With MACE-MPA-0 (machine-learned potential), we obtain for La1 Lu1 O8 V2 (I4̄m2) (-2.4% equibiaxial strain in (100)) a V/N of 13.9 Å³/atom.
With HSE06, we obtain for Ag1 Hg1 P1 S4 (I4̄) a ρ of 4.466 g/cm3, an average nearest-neighbor distance of 2.191 angstrom, a unit cell dimension a of 6.007 angstrom, a cell parameter along the c axis of 9.637 angstrom and an average nearest-neighbor distance at the 4-coordinate Ag site of 2.556 angstrom.
With SCAN, we obtain for La1 Nb1 O4 (I4₁/amd) (fixed LuNbO₄ cell) (remark: doubtful) a harmonic mean of the directional hole effective masses of 1.553 m0.
Calculations on Pb4MnSe2Te3 (I4mm) with WC (remark: not the ground state) yield a net spin moment of 0.50 μB per atom.
With PET-MAD-S 1.6+D3(BJ) (machine-learned potential), we obtain for Ba2 Pb1 S4 Sr1 (P2/m) a V/N of 29.5 Å³/atom.
Calculations on At2 Cl2 Cs2 Sn1 (I4/mmm) with TASK yield a harmonic mean of the directional hole effective masses of 0.386 m0.
With HSE06, we obtain for La1 O6 Pb2 Ta1 (R3̄) a theoretical band-gap energy of 3.96 eV.
With mBEEF, we obtain for D0a TaNi₃ (uniaxial strain ε = -2% along [100]) a density of states within about 0.2 eV of the Fermi energy of 0.596 states/eV per atom.
With r2SCAN, we obtain for Mn5 Te4 (I4/m) (FM state) a formation energy from the elements of -0.37 eV per atom.
With r2SCAN, we obtain for Fe2 Mn1 Ta3 (P4/mmm) (remark: doubtful) a net spin moment of 0.32 μB per atom.
With EAM (force field), we obtain for Fe1 Ni1 (Pm3̄m) a V/N of 11.6 Å³/atom. Experiment gives Fe1 Ni1 (P4/mmm) a volume of 11.49 Å³/atom (diffraction).
With LDA, we obtain for Co1 Cu3 (I4/mmm) a bulk modulus B0 of 203 GPa.
With r2SCAN, we obtain for Al4 Pd1 Sc5 (P4/mmm) a bulk modulus B0 of 88 GPa.
With r2SCAN+D3(BJ), we obtain for HP1-SiS2 (P21/c) a conduction-band effective mass of 0.56 m0.
With PET-MAD-S 1.6 (machine-learned potential), we obtain for Pb1 Te1 (Cmcm) a bulk modulus B0 of 39 GPa. Experimentally, Pb1 Te1 (Fm-3m) has a bulk modulus of 40.1 GPa.
With MACE-MPA-0 (machine-learned potential), we obtain for Ca2BiSbO6 (R-3) a lowest zone-centre optic mode frequency (negative when imaginary) of 114.0 cm⁻¹.